Computed values

Calculations on ε-NbN in P63/mmc (started as P63/mmc (form 1)) with MACE-MPA-0 (machine-learned potential) yield an atomic volume of 10.9 Å3/atom. Measurements on NbN (Fm-3m) find a volume of 10.50 Å³/atom (diffraction).

With SevenNet-0 (machine-learned potential), we obtain for trigonal CaCd₂Zn₅O₈ in #156 an atomic volume of 14.2 Å3/atom.

Calculations on orthorhombic CoRhIr₂Cu₂ in #25 with PET-OMat-S (machine-learned potential) yield an atomic volume of 13.1 Å3/atom.

With GGA-PBE, we obtain for orthorhombic ordered PbS₀.₂₅Se₀.₂₅Te₀.₅ in #25 (-1.6% biaxial strain in the (010) plane) an atomic volume of 30.9 Å3/atom.

Calculations on rhombohedral BaAl₂ZrO₆ in #155 with GGA-PBEsol yield an atomic volume of 10.8 Å3/atom.

With GGA-PBE, we obtain for monoclinic CdGa₂Se₄ in #5 an atomic volume of 27.1 Å3/atom. Experiment gives CdGa2Se4 (I-4) a volume of 25.28 Å³/atom (diffraction).

With SevenNet-l3i5 (machine-learned potential), we obtain for NiAs-type MoN in P63/mmc (+0.75% uniaxial strain along [0001]) an atomic volume of 10.2 Å3/atom. As measured, unstrained MoN (P63mc) has a volume of 10.01 Å³/atom (diffraction).

With MACE-MPA-0 (machine-learned potential), we obtain for hexagonal TiMoN₂ in #194 (+1% biaxial strain in the (0001) plane) an atomic volume of 10.0 Å3/atom.